DFT results

With PBEsol+DMFT at 600 K with a fixed double counting, paramagnetic, we obtain for L21 Co₂ZnGe (double counting: fixed, kelvin: 600) a paramagnetic DMFT band gap of 0.0 eV, a DMFT mass enhancement 1/Z of 1.50, a Sommerfeld constant per formula unit calculated within DMFT of 9.8 mJ/(mol K²), a largest long-lived local moment along one axis in paramagnetic DMFT of 0.20 μ_B and a maximum DMFT instantaneous local moment √⟨m_z²⟩ of 1.35 μ_B.

Calculations on CdC2Br2 (P-3m1) with vdW-DF-cx yield a cell volume per atom of 22.3 Å3/atom.

Calculations on Fr2SrCaBi2 (Pmc21) with r²SCAN+rVV10 yield a magnetic moment of 0.00 Bohr magnetons per atom.

Calculations on YScO₂(O₂) (P2/m) with r2SCAN meta-GGA yield a formation enthalpy of -3.16 eV atom⁻¹.

Calculations on cobalt monocarbide (Cmcm) with r²SCAN+rVV10 yield a site magnetic moment (max.) of 1.79 μ_B, a saturation magnetic polarisation Js of 0.00 T, a magnitude of the spin polarisation P at the Fermi energy of 0.00 % and an energy change from FM to the most stable non-FM ordering of -50 meV per magnetic atom.

Calculations on FeRh₃Bi₁₂ (R3̄) with DFT-LDA yield a cell volume per atom of 26.8 Å3/atom.

Calculations on TiCo₅Bi (P4/mmm) with r2SCAN meta-GGA (remark: the magnetic order is undecided) yield a magnetic moment of 0.96 Bohr magnetons per atom.

Calculations on BaIn₂Te₄ (Cccm) with r²SCANh yield a cell volume per atom of 38.8 Å3/atom.

With LAK, we obtain for Zn₃Si₇P₆ (P4̄2m) a cell volume per atom of 19.7 Å3/atom.

With r²SCAN+U, we obtain for YCu₃InTc₃O₁₂ (R3̄) a formation enthalpy of -1.75 eV atom⁻¹.

Calculations on Mn2VS3 (Cm) with r²SCAN+rVV10 yield a density ρ of 3.74 g cm⁻³, an E_hull (compound itself excluded from the hull) of 104 meV atom⁻¹ and an atomisation energy per atom of 4.59 eV atom⁻¹.

Calculations on majindeite (Mg₂Mo₃O₈) with HSE06 hybrid DFT yield a cell volume per atom of 10.9 Å3/atom. When it is measured, the volume is 10.93 Å³/atom (293 K, diffraction).

With r2SCAN meta-GGA, we obtain for Fe₂BP (P2₁) a formation enthalpy of -0.04 eV atom⁻¹.

Calculations on Y₂MoO₇ (P2₁/c) with r²SCAN+rVV10 yield a density ρ of 4.73 g cm⁻³, an E_hull (compound itself excluded from the hull) of 88 meV atom⁻¹ and an atomisation energy per atom of 6.32 eV atom⁻¹.

With r²SCAN+rVV10, we obtain for Pt₃SnSe₆ (P3m1) (without spin polarization) a cell volume per atom of 21.6 Å3/atom.

With LAK, we obtain for Ba₄SiP₄ (P4̄2₁c) a density ρ of 3.92 g cm⁻³ and an E_hull (compound itself excluded from the hull) of 195 meV atom⁻¹.